First-principles data

Formula; Space group; Case; Theory; Remark; Electron affinity χ [eV]; experiment
KSbS2; C2/c; (001) surface, 5.8 Å film; r2SCAN meta-GGA; -; 3.30; -
zinc-blende aluminum phosphide; -; (110) facet, 5.8 Å film; MS2; -; 5.12; -
rutile GeO2; P42/mnm; (110) surface, 15.6 Å film; DFT (PBEsol); -; 6.37; -
AlIn₂Sb₃; P3m1; (112̄0) facet, 9.1 Å film; HSE06@PBE; -; 3.70; -
3R-MoSe2; R3m; sheet, 2 layers; PBE+D3(BJ); doubtful; 3.89; -
gallium arsenide; -; film, in (101̄0) orientation,, about 10 Å thick, with N for the outermost As; HSE06@PBE; -; 4.49; -
NaCuSe; P4/nmm; (100) surface, 10.1 Å film; HSE06 hybrid DFT; -; 3.08; -
Al₂SeS; R3m; 2D sheet, 2 layers; PBEsol+D3; doubtful; 4.13; -
Li₅NaP₂; P3m1; (112̄0) facet, 8.6 Å film; DFT (PBEsol); -; 2.55; -
PbSnGe₆S₃Se₅; -; 2D sheet; DFT (PBEsol); doubtful; 3.76; -
rock-salt lead sulfide; -; (001) facet, 11.8 Å film; HSE06 hybrid DFT; -; 2.95; PbS (Fm-3m): electron affinity = 4.6 eV (300 K)
tungsten disulfide; P6₃/mmc; 2D sheet, 1 layer; rev-vdW-DF2; -; 3.90; WS2 (R3m): electron affinity = 3.62 eV (film, 1 layer, inverse photoemission with UPS)
potassium trisulfide; Cmc2₁; (100) facet, 3.6 Å film; revPBE; -; 2.67; -
Te₂GeO₆; P2₁/c; (010) facet, 13.8 Å film; HSE06@PBE; -; 3.81; -
calcium nitride hydride; P3̄m1; (101̄0) facet, 15.0 Å film; r²SCAN+D3(BJ); -; 1.26; -
titanium orthosilicate; Cmmm; (100) facet, 12.6 Å film; DFT (PBE); -; 6.16; -
Mg₅S₄Te; I4̄m2; (100) facet, 4.1 Å film; HSE06 hybrid DFT; -; 2.93; -
AlGa₂As₃; I4̄m2; (100) facet, 8.1 Å film; LAK; -; 3.84; -
Pb₅S₄Te; R3̄m; (112̄0) facet, 4.3 Å film; optB86b-vdW; -; 3.37; -
stishovite (SiO2); P42/mnm; (100) surface, 14.7 Å film; DFT-LDA; -; 4.31; SiO2 (amorphous): electron affinity = 0.9 eV (298 K)
Bi₂SSe₂; R3̄m; 2D sheet, 1 layer; DFT-LDA; -; 5.33; -
Sn₃CdO₄; Amm2; 2D sheet, 1 layer; r2SCAN meta-GGA; doubtful; 3.65; -
wurtzite indium nitride; P6₃mc; (112̄0) facet, 9.0 Å film; r²SCAN0; -; 4.41; InN (P63mc): electron affinity = 5.8 eV
platinum disulfide; P3̄m1; 2D sheet, 1 layer; HSE06 hybrid DFT; -; 4.32; -
TaNbP2; Pc; (010) surface, 14.1 Å film; optB88-vdW; -; 3.93; -
Cd₂PI; R3m; (112̄0) facet, 6.5 Å film; DFT (PBEsol); -; 3.83; -
tetragonal stannous fluoride; -; (001) facet, 6.1 Å film; DFT-LDA; -; 3.07; -
ZnCdTe₂; R3m; (112̄0) facet, 4.4 Å film; DFT-LDA; -; 3.26; -
AgCaAs; P6₃/mmc; (112̄0) facet, 11.1 Å film; r2SCAN meta-GGA; -; 3.94; -
SnMgSTe; R3m; (112̄0) facet, 18.3 Å film; DFT-LDA; -; 3.97; -
SnGeO₄; P4̄2₁m; (100) facet, 7.0 Å film; HSE06 hybrid DFT; -; 6.05; -
magnesium oxide; -; film, in (001) orientation,, about 8 Å thick, with Zn for the outermost Mg; r²SCAN+rVV10; -; 3.13; -